| Compound | Space group | System | Theory | Remark | Result | experimental value |
|---|---|---|---|---|---|---|
| FeSbAs | Pmn21 | - | MS1 | - | volume 17.1 Å^3/atom | - |
| TiNbGa2 | P4/mmm | - | HSE | doubtful: it includes the strain energy of another functional's geometry | E_f -0.47 eV atom⁻¹ | - |
| WTaNbAl9 | Fmm2 | - | r²SCAN | - | volume 15.4 Å^3/atom | - |
| Sc2AgGa3 | P3m1 | with the lattice vectors of Sc2CuGa3 | LDA | - | computed band gap E_g 0.00 eV | - |
| PdZnF6 | R-3 | - | PET-OMAD-S (machine-learned potential) | - | wavenumber of the lowest-lying optical phonon at the Brillouin zone centre (negative if imaginary) 131.5 cm-1; directionally averaged lattice thermal conductivity κ_L at 300 K 5.919 W/mK; phonon thermal conductivity perpendicular to the c-axis at 300 K 5.113 W/mK; c-axis κ_lat at 300 K 7.532 W/mK; average κ_L at 300 K (isotopically pure) 5.949 W/mK | - |
| Sn2Ge7Si3 | P3m1 | - | PET-OMat-S (machine-learned potential) | - | volume 24.9 Å^3/atom | - |
| MgCdSTe | R3m | +2% biaxial (0001) strain at constant perpendicular cell length | r²SCAN | - | mean nearest-neighbour distance 2.636 Å; min. S–1NN distance 2.573 Å; maximum distance from S to its first-shell neighbors 2.607 Å | - |
| inverse perovskite Sc3InN | - | - | GGA-PBEsol | - | volume 17.2 Å^3/atom | volume = 17.60 Å³/atom (diffraction) |
| ordered AlAs0.5Sb0.5 | R3m | +0.5% [11-20] uniaxial strain | r²SCAN | - | cell length a 4.193 Å; cell length c 20.58 Å; volumetric mass density 3.973 g/cm³; mean nearest-neighbour distance 2.519 Å; min. As–1NN distance 2.465 Å; maximum distance from As to its first-shell neighbors 2.537 Å | - |
| half-Heusler ScPtSn | - | - | GGA-PBEsol | - | computed band gap E_g 0.00 eV | - |
| CaTlInBr4 | Cm | - | rVV10 | - | computed band gap E_g 2.71 eV | - |
| ZrPt3Si2 | P6/mmm | - | PET-OMat-S (machine-learned potential) | - | E_f -0.63 eV atom⁻¹ | - |